Formula & Symmetry & Case & Functional & Result & experiment \\
\hline
K4V7SbO20 & Pm & - & r2SCAN+U & ρ 3.37 g/cm³; decomposition energy (negative if stable) 56 meV per atom & - \\
LiCuFeF6 & P42nm & - & r2SCAN & cell volume per atom 11.0 Å³/atom & - \\
LiClO2 & P42/ncm & - & r2SCAN & net spin moment 0.00 μB/atom & - \\
AlS & R3m, no. 160 & - & r2SCAN+rVV10 & ΔE$_{f}$ -1.01 eV/atom & - \\
GdCl3 & R-3c & - & r2SCAN & bulk modulus B 16 GPa & - \\
LiYTiO$_{4}$ & Pbcm, no. 57 & - & r2SCAN & ΔE$_{f}$ -3.33 eV/atom & - \\
TaRuP & Pnma, no. 62 & treated as non-magnetic & r2SCAN & modulus of rigidity 126 GPa; elastic modulus 330 GPa & - \\
tetragonal K$_{2}$ReCl$_{6}$ & P4/mnc, no. 128 & - & r2SCAN+rVV10 & cell volume per atom 25.6 Å³/atom & K2ReCl6 (Fm-3m): volume 26.64 Å³/atom (diffraction) \\
K2PtS2 & Immm & - & G₀W₀@r2SCAN (with r2SCAN's spin-orbit coupling added) & theoretical difference between the direct and fundamental band gaps (G0W0+SOC) 0.56 eV & - \\
Hf3TaON5 & P1 & - & HSE06 & theoretical energy gap 3.43 eV & - \\
GdZn$_{3}$ & Pm$\bar{3}$m, no. 221 & - & r2SCAN & ρ 7.56 g/cm³; decomposition energy (negative if stable) 182 meV per atom; cohesion energy 2.30 eV/atom; total density of states (TDOS) at E$_{F}$ 0.74 per eV per atom & - \\
PbZrF$_{6}$ & Cmme, no. 67 & - & PBE0 & theoretical smallest direct band-gap energy E$_{g}$,dir 7.23 eV; theoretical band gap in the presence of spin-orbit coupling 6.70 eV; ρ 5.99 g/cm³; decomposition energy (negative if stable) -17 meV per atom & density 5.9 g/cm³ \\
Rb$_{3}$AuC$_{4}$ & R$\bar{3}$m, no. 166 & - & an optimally tuned hybrid (PBE-based, with a spin-orbit correction) & min. direct gap minus E$_{g}$ (optimally tuned hybrid DFT) 0.05 eV & - \\
Ra$_{2}$SrWO$_{6}$ & I4/m, no. 87 & - & r2SCAN & cell volume per atom 16.4 Å³/atom & - \\
Ba$_{2}$LaBiO$_{6}$ & C2/m, no. 12 & - & r2SCAN & net spin moment 0.00 μB/atom & - \\
RbAlTe2 & C2/c & - & PBE & net spin moment 0.00 μB/atom & - \\
GeSb$_{3}$AsTe$_{4}$ & P3m1, no. 156 & - & r2SCAN+rVV10 & net spin moment 0.00 μB/atom & - \\
LiCl & P6$_{3}$/mmc, no. 194 & - & PBE & ΔE$_{f}$ -1.86 eV/atom & LiCl (phase not stated): formation enthalpy -409 kJ/mol, or -2.12 eV/atom (standard enthalpy) \\
Ca$_{3}$Cu$_{3}$ZnAl & Cmc2$_{1}$, no. 36 & - & r2SCAN & ρ 4.03 g/cm³; cohesion energy 3.05 eV/atom; total density of states (TDOS) at E$_{F}$ 0.561 per eV per atom & - \\
C11b FeAl$_{2}$ & - & - & r2SCAN & ρ 4.81 g/cm³; cohesion energy 4.21 eV/atom; total density of states (TDOS) at E$_{F}$ 0.01 per eV per atom & - \\
La$_{2}$Pt$_{2}$Sb & C2/c, no. 15 & - & r2SCAN & ΔE$_{f}$ -1.20 eV/atom & - \\
Ni$_{9}$O$_{10}$ & C2/m, no. 12 & - & r2SCAN+U & cell volume per atom 9.4 Å³/atom & - \\
K$_{2}$TiS$_{3}$ & C2/c, no. 15 & - & HSE06 & theoretical smallest direct band-gap energy E$_{g}$,dir 2.18 eV & - \\
RbIO3 & R3m & - & r2SCAN & ΔE$_{f}$ -1.01 eV/atom & - \\
Fe$_{2}$Co & P$\bar{3}$m1, no. 164 & - & r2SCAN & ΔE$_{f}$ -0.16 eV/atom & - \\
Mn2FeNbO6 & R3 & - & r2SCAN & ΔE$_{f}$ -2.25 eV/atom & - \\
Li2SrAs2 & C2/m & - & HSEsol & net spin moment 0.00 μB/atom & - \\
CaAuF$_{7}$ & P$\bar{1}$, no. 2 & - & HSE06 & theoretical energy gap 3.95 eV & - \\
Mn4NCl5 & I-4 & - & r2SCAN+U & net spin moment 0.00 μB/atom & - \\
Ba2VO4 & I4/mmm & - & PBE+U & ρ 5.96 g/cm³ & - \\
Ni$_{3}$TeO$_{6}$ & R$\bar{3}$, no. 148 & - & r2SCAN+U & net spin moment 0.00 μB/atom & - \\
AgBr2 & C2/c & - & HSEsol & theoretical energy gap 0.56 eV & - \\